1. hexagonal Y$_3$Mg$_3$IrCuZn (space group P$\bar{6}$): r2SCAN ε$_2$^inter(3 eV) 9.1, ε$_2$^inter(5 eV) 5.1
2. Ca3Au2As (space group P-3m1): r2SCAN Fermi-level density of states 0.40 per eV per atom
3. orthorhombic Ca$_5$Si$_2$As$_2$ (space group Cmce): r2SCAN+rVV10 average net Bader charge per Ca atom 1.39 e, average net Bader charge per Si atom -1.44 e, average net Bader charge per As atom -2.02 e
4. orthorhombic Y$_2$ZnAs (space group Amm2): r2SCAN Fermi-level density of states 0.46 per eV per atom
5. rhombohedral Nb$_2$Be$_{17}$ (space group R$\bar{3}$m): r2SCAN Fermi-level density of states 0.20 per eV per atom
6. La2Ni4Ga5 (space group Fmmm): r2SCAN mean imaginary dielectric constant ε₂ due to interband transitions at wavelengths of 800 to 2500 nm 34
7. Mg2Al3TiS8 (space group R-3m): r2SCAN energy above hull (E$_{hull}$) 48 meV per atom, crystal binding energy relative to isolated atoms 4.45 eV/atom, ρ 2.68 g/cm³
8. triclinic Co$_4$Ni$_7$Pt (space group P$\bar{1}$): r2SCAN formation energy per atom 0.0 eV/atom
9. vacancy-ordered double perovskite Tl$_2$ZrCl$_6$: r2SCAN+rVV10 Zr–Cl nearest-neighbor distance 2.46 angstrom, Tl–Cl nearest-neighbor distance 3.51 angstrom
10. orthorhombic YbNiGa (space group Pnma): r2SCAN average net Bader charge per Yb atom 1.32 e, average net Bader charge per Ni atom -0.91 e, average net Bader charge per Ga atom -0.41 e
11. tetragonal HfTa$_2$Mo$_3$ (space group P4/mmm): r2SCAN ρλ along the worst axis 9.81 ×10⁻¹⁶ Ω m²
12. orthorhombic K$_3$AgH$_4$ (space group Imm2): r2SCAN m*$_h$,b 2.3 m_0, hole eff. mass (a direction) 2.9 m_0, hole effective mass along [001] 4.5 m_0
13. monoclinic LiGa(BO$_3$)(OH)·H$_2$O (space group Cc): r2SCAN+rVV10 EFG V$_{zz}$ (Li) -0.072 ×10²¹ V/m², Li quadrupolar asymmetry parameter η$_Q$ 0.14, Li NQCC (absolute value) 0.070 MHz, highest NQR transition frequency for Li 0.035 MHz, EFG V$_{zz}$ (Ga) -1.93 ×10²¹ V/m², Ga quadrupolar asymmetry parameter η$_Q$ 0.43
14. tetragonal Zr$_2$Pd$_2$AgAuIn$_2$ (space group P$\bar{4}$m2): r2SCAN ρλ along the worst axis 17.6 ×10⁻¹⁶ Ω m²
15. orthorhombic LuRhO$_3$ (space group Pnma): r2SCAN stiffness matrix element C$_{11}$ 404 GPa, stiffness matrix element C$_{12}$ 165 GPa, stiffness matrix element C$_{13}$ 205 GPa, stiffness matrix element C$_{22}$ 288 GPa, stiffness matrix element C$_{23}$ 124 GPa, stiffness matrix element C$_{33}$ 287 GPa
16. monoclinic C$_2$H$_7$ClN$_4$S (space group P2$_1$/c): r2SCAN + SOC valence-band spin splitting Δ$_v$ 0.00 meV, α (VB spin splitting) 0.00 eV Å, SOC-induced conduction-band spin splitting 0.00 meV, spin-splitting parameter α of the conduction band 0.00 eV Å
17. orthorhombic Ba$_8$PdAu$_2$N (space group Cmmm): r2SCAN bandwidth of hyperbolic dispersion 0.00 eV, mean imaginary dielectric constant ε₂ due to interband transitions at wavelengths of 800 to 2500 nm 24
18. hexagonal Dy$_3$CuGeSe$_7$ (space group P6$_3$): r2SCAN atomic volume 23 Å^3/atom; vs experiment: volume 22.87 Å³/atom (153 K, diffraction)
19. tetragonal Ca$_2$Pd$_4$AgSb$_3$ (space group P$\bar{4}$m2): r2SCAN average Bader volume per Ca atom 15.0 Å3, average Bader volume per Pd atom 22.5 Å3, average Bader volume per Ag atom 20.4 Å3, average Bader volume per Sb atom 26.0 Å3
20. rhombohedral Ba$_6$IrPtAu$_2$ (space group R3): r2SCAN Fermi-level density of states 0.68 per eV per atom
21. monoclinic Na$_2$YAcSe$_4$ (space group P2/m): r2SCAN bandgap (r2SCAN, SOC not included) 2.44 eV
22. triclinic TiPd$_3$Au (space group P$\bar{1}$): r2SCAN Fermi-level density of states 0.44 per eV per atom
23. tetragonal Zn$_2$SnTe$_4$ (space group P$\bar{4}$2m): r2SCAN+rVV10 E$_F$-referenced center of mass of the occupied Te 5s partial DOS -11.08 eV, Te 5p orbital occupancy per atom 4.6, E$_F$-referenced center of mass of the occupied Te 5p partial DOS -2.43 eV
24. rhombohedral Rb$_4$NaCe$_3$O$_8$ (space group R$\bar{3}$m): r2SCAN+U current spin polarisation P 100 %